Computed values

Crystal; Space group; Case; Theory; Remark; Result; experiment
monoclinic CuBi2O6 (copper bismuth oxide); C2, no. 5; -; HSE; -; net magnetic moment 0.11 μB per atom; -
NaLiGe2Cl6; R3; -; DFT-LDA; -; mean electron effective mass 0.91 electron masses; -
tetragonal intermetallic RuGa2; P4/mmm, no. 123; -; HSE; doubtful: it includes the strain energy of another functional's geometry; formation energy -0.35 eV per atom; RuGa2 (Fddd): formation enthalpy = -0.4249 eV/atom (powder, high-temperature direct synthesis calorimetry)
theta-Al2O3; C2/m; +3.6% uniaxial strain along [100]; BEEF-vdW; -; "hole mass (harmonic mean over directions) 4.558 m_e; energy relative to the unstrained cell 7.159 meV/atom; uniaxial stress, positive in tension 6.781 GPa"; -